formula & space group & case & theory & remark & mean atomic volume [Å³/atom] & experimental value \\
\hline
CaHfO2S & P4/mmm & at 3 GPa & SevenNet-l3i5 (machine-learned potential) & - & 16.7 & - \\
α-titanium & P63/mmc & - & DFT (PBE) & - & 17.3 & volume = 17.66 Å³/atom (diffraction) \\
SrAg4CdO4 & C2 & - & DFT (PBE) & - & 19.0 & - \\
intermetallic NiPt & P-6m2 & - & DFT (PBEsol) & - & 13.1 & - \\
intermetallic Fe2PtNi & Cmmm & +3% biaxial strain in the (010) plane & DFT (LDA) & - & 12.2 & - \\
ordered W0.25Mo0.75S1.5Se0.5 & Pm & - & GFN1-xTB (tight binding) & doubtful: it relaxed to a cell whose proportions differ from the given one's by over 8% & 18.0 & - \\
ordered AlTe0.375Se0.375S0.25 & Pm & - & DFT (LDA) & - & 25.4 & - \\
ordered Ge0.5Si0.5O2 & P21/c & -1.2% biaxial strain in the (010) plane & PET-MAD-S 1.6 (machine-learned potential) & - & 8.4 & - \\
intermetallic Mg2Pd & P6222 & - & MACE-MPA-0 (machine-learned potential) & - & 19.3 & - \\
TiSiN2O & Cc & +1% uniaxial strain along [001] & SevenNet-0 (machine-learned potential) & - & 14.6 & - \\
As4BGa2In & P3m1 & - & DFT (PBE) & - & 22.8 & - \\
C15 CaAl2 & Fd-3m & - & DFT (PBEsol) & - & 20.9 & volume = 21.49 Å³/atom (diffraction) \\
NaMgGaO3 & C2/c & - & r²SCAN+D3(BJ)-ATM & - & 11.4 & - \\
strontium titanium oxide & P4mm & - & DFT (PBE) & - & 12.3 & SrTiO3 (Pm-3m): volume = 11.85 Å³/atom (diffraction) \\
L12 Fe3Ni & Pm-3m & -2.4% biaxial strain in the (111) plane & EAM (force field) & - & 10.2 & - \\
ordered SnS0.125Se0.5Te0.375 & Pm & - & r²SCAN+rVV10 & - & 29.0 & - \\
ordered NiGe0.5Si0.5 & P21/m & at 2 GPa & DFT (PBE) & - & 12.8 & - \\
zirconium germanate & Cmmm & - & PBE+U & - & 11.5 & ZrGeO4 (I41/a): volume = 10.41 Å³/atom (diffraction) \\
ordered Na0.5Li0.5AsF6 & R-3m & - & PET-MAD-S 1.6 (machine-learned potential) & - & 14.6 & - \\
EuLaO8P2 & I-4m2 & -1% biaxial strain in the (110) plane & DFT (PBEsol) & - & 13.1 & - \\
germanium & - & - & DFT (r2SCAN) & - & 22.9 & volume = 22.63 Å³/atom (298 K, diffraction) \\
AlBSb2 & P3m1 & - & DFT (r2SCAN) & - & 23.6 & - \\
nickel monoboride & Pm-3m & - & DFT (PBE) & - & 8.0 & NiB (Cmcm): volume = 8.02 Å³/atom (diffraction) \\
C3Hf4N & R-3m & - & PET-OMat-S (machine-learned potential) & - & 12.3 & - \\